Computed values

We ran DFT (r2SCAN) on the hexagonal Hf2ZrNi9(0001) surface (space group P63/mmc) (spin polarization neglected) and found that its work function is 4.76 eV. When tetragonal FeO2 (space group P42/mnm) is calculated with DFT (r2SCAN), the V/N is 9.9 Å³/atom. When FeO2 (P1) is measured, the volume is 14.21 Å³/atom (diffraction). We ran r²SCAN+rVV10 on ScAs3S6 (space group P1) and found that its formation energy from the elements is -0.64 eV/atom. When cementite-type Co3C is calculated with r²SCAN with spin-orbit coupling in second variation, the r2SCAN m_orb at the site with the largest local moment is 0.041 μB.